First-principles data

Q: What does DFT-LDA give for a (100) thin film of Y₂Ni₂Ge (yttrium nickel germanide) (~8 Å thick, indexed on the ordered crystal's axes, outermost Ni replaced by Cu)?
A: The electronic density of states near the Fermi level (within about 0.2 eV) is 0.834 states/eV per atom.

Q: What does optB88-vdW give for the (101̄0) surface of ε-tantalum mononitride (P6̄2m, hexagonal) (d_slab = 6.0 Å)?
A: The electronic density of states near the Fermi level (within about 0.2 eV) is 0.505 states/eV per atom.

Q: What does r2SCAN meta-GGA give for the (010) surface of monoclinic Zr₂SiGe (P2₁/m, monoclinic) (d_slab = 3.9 Å)?
A: The electronic density of states near the Fermi level (within about 0.2 eV) is 0.551 states/eV per atom.

Task: estimate the DFT-LDA result for the (110) surface of B2 cobalt aluminide (Pm3̄m, cubic) (d_slab = 9.9 Å).
Answer: electronic density of states near the Fermi level (within about 0.2 eV) 0.557 states/eV per atom

Q: What does LDA (VWN) give for a (100) thin film of titanium monosilicide (~11 Å thick, outermost Ti replaced by Zr) (remark: doubtful)?
A: The electronic density of states near the Fermi level (within about 0.2 eV) is 0.601 states/eV per atom.

Q: What does DFT-LDA give for a 2D sheet of monoclinic TiSnSe₄ (titanium tin selenide) (P2/m, monoclinic) (2 layers thick)?
A: The electronic density of states near the Fermi level (within about 0.2 eV) is 0.237 states/eV per atom.

Task: estimate the DFT (PBEsol) result for the (112̄0) surface of trigonal PtPdNi₂Si₂ (platinum palladium nickel silicide) (P3m1, trigonal) (d_slab = 3.9 Å).
Answer: electronic density of states near the Fermi level (within about 0.2 eV) 0.696 states/eV per atom

Task: estimate the DFT (PBE) result for a (010) thin film of W₂GeSi₃ (thickness ≈ 12 Å, indexed as {110} in the underlying tetragonal cell, Pt substituted for the outermost Ge).
Answer: electronic density of states near the Fermi level (within about 0.2 eV) 0.468 states/eV per atom

Q: What does BLYP give for the (100) surface of TiNbO4 (I-4m2) (5.9 Å film)?
A: The electronic density of states near the Fermi level (within about 0.2 eV) is 0.376 states/eV per atom and the maximum site-projected spin moment is 0.001 μB.

Task: estimate the r2SCAN meta-GGA result for the (112̄0) surface of δ1-molybdenum mononitride (d_slab = 5.7 Å).
Answer: electronic density of states near the Fermi level (within about 0.2 eV) 0.376 states/eV per atom

Q: What does DFT (PBE) give for the (010) surface of orthorhombic NiCoGeSi (Pmc2₁, orthorhombic) (d_slab = 11.8 Å)?
A: The electronic density of states near the Fermi level (within about 0.2 eV) is 0.382 states/eV per atom.

Q: What does DFT (PBEsol) give for the (11-20) surface of HfWN2 (P-6m2) (4.4 Å film)?
A: The electronic density of states near the Fermi level (within about 0.2 eV) is 0.801 states/eV per atom.

Task: estimate the DFT (PBEsol) result for the (110) surface of LiLu2Pt (Fm-3m) (4.8 Å film).
Answer: electronic density of states near the Fermi level (within about 0.2 eV) 1.126 states/eV per atom

Task: estimate the RPBE result for the (112̄0) surface of hexagonal Pd-Ni compound PdNi (P6̄m2, hexagonal) (d_slab = 8.1 Å).
Answer: electronic density of states near the Fermi level (within about 0.2 eV) 1.585 states/eV per atom, spin polarisation near the Fermi level -73.79 % and maximum site-projected spin moment 0.935 μB

Q: What does optB86b-vdW give for cubic zirconium monocarbide?
A: The electronic density of states near the Fermi level (within about 0.2 eV) is 0.154 states/eV per atom and the avg. Fermi velocity v_F is 5.606 10⁵ m/s.

Task: estimate the DFT (PBE) result for face-centered cubic cobalt.
Answer: electronic density of states near the Fermi level (within about 0.2 eV) 1.178 states/eV per atom, avg. Fermi velocity v_F 3.730 10⁵ m/s, spin polarisation near the Fermi level -73.53 % and maximum site-projected spin moment 1.738 μB
Experimentally, Co (cubic close-packed (fcc), nanocrystalline, Fm-3m) has an ordered moment of 1.8 μB (film, 21.6 nm, for Co, 300 K, SQUID magnetometry).

Q: What does DFT (PBEsol) give for orthorhombic HfPtSi₂ (hafnium platinum silicide) (Pmn2₁, orthorhombic)?
A: The electronic density of states near the Fermi level (within about 0.2 eV) is 0.289 states/eV per atom, the Voigt–Reuss–Hill shear modulus is 51.30 GPa and the Hill Young's modulus E_H is 140.5 GPa.

Q: What does DFT (PBE) give for a (100) thin film of WMoSi₄ (tungsten molybdenum silicide) (thickness ≈ 8 Å, indexed as {001} in the underlying tetragonal cell, Al substituted for the outermost Si)?
A: The electronic density of states near the Fermi level (within about 0.2 eV) is 0.772 states/eV per atom.

Task: estimate the DFT (PBE) result for the (112̄0) surface of hexagonal barium disilicide (P6/mmm, hexagonal) (d_slab = 4.1 Å).
Answer: electronic density of states near the Fermi level (within about 0.2 eV) 0.384 states/eV per atom

Q: What does DFT-LDA give for a 2D sheet of tetragonal ferrous selenide (P4/nmm, tetragonal) (3 layers thick) (remark: doubtful)?
A: The electronic density of states near the Fermi level (within about 0.2 eV) is 0.746 states/eV per atom.

Task: estimate the r2SCAN meta-GGA result for the (110) surface of full-Heusler Ga₂IrLi (d_slab = 8.5 Å).
Answer: electronic density of states near the Fermi level (within about 0.2 eV) 0.379 states/eV per atom

Task: estimate the r2SCAN meta-GGA result for the (11-20) surface of Cu5Zn2 (R-3m) (5.3 Å film).
Answer: electronic density of states near the Fermi level (within about 0.2 eV) 0.297 states/eV per atom

Task: estimate the DFT-LDA result for the (001) surface of monoclinic NbTa₂Ge₃Si₃ (C2, monoclinic) (d_slab = 6.7 Å).
Answer: electronic density of states near the Fermi level (within about 0.2 eV) 0.792 states/eV per atom

Task: estimate the DFT (PBEsol) result for a (111) thin film of Fe₃Ge (iron germanide) (around 8 Å in thickness).
Answer: electronic density of states near the Fermi level (within about 0.2 eV) 0.688 states/eV per atom, spin polarisation near the Fermi level -48.89 % and maximum site-projected spin moment 2.262 μB

Task: estimate the DFT (PBEsol) result for the (100) surface of MnCoAs (Pmm2) (8.8 Å film).
Answer: electronic density of states near the Fermi level (within about 0.2 eV) 0.925 states/eV per atom, spin polarisation near the Fermi level -0.60 % and maximum site-projected spin moment 3.421 μB

Task: estimate the revPBE result for the (110) surface of MgAg (Pm-3m) (11.4 Å film) (remark: doubtful).
Answer: electronic density of states near the Fermi level (within about 0.2 eV) 0.323 states/eV per atom

Q: What does RPBE give for the (0001) surface of trigonal Co-Ir compound CoIr₂ (P3̄m1, trigonal) (d_slab = 12.7 Å)?
A: The electronic density of states near the Fermi level (within about 0.2 eV) is 1.284 states/eV per atom, the spin polarisation near the Fermi level is -14.71 % and the maximum site-projected spin moment is 1.630 μB.

Task: estimate the r2SCAN meta-GGA result for the (110) surface of HfTiN2 (P4/mmm) (6.5 Å film).
Answer: electronic density of states near the Fermi level (within about 0.2 eV) 0.416 states/eV per atom

Q: What does DFT (PBEsol) give for the (112̄0) surface of trigonal TaVC (tantalum vanadium carbide) (P3m1, trigonal) (d_slab = 6.1 Å)?
A: The electronic density of states near the Fermi level (within about 0.2 eV) is 1.009 states/eV per atom.

Task: estimate the DFT (PBE) result for hexagonal Li-Mg compound LiMg₂ (P6₃/mmc, hexagonal) (remark: doubtful).
Answer: electronic density of states near the Fermi level (within about 0.2 eV) 0.383 states/eV per atom

Q: What does vdW-DF-C09 give for the (100) surface of monoclinic Ta₄NbC₅ (tantalum niobium carbide) (C2/m, monoclinic) (d_slab = 4.6 Å)?
A: The electronic density of states near the Fermi level (within about 0.2 eV) is 0.453 states/eV per atom.

Q: What does DFT (PBE) give for the (112̄0) surface of WC-type niobium mononitride (d_slab = 8.8 Å)?
A: The electronic density of states near the Fermi level (within about 0.2 eV) is 0.553 states/eV per atom.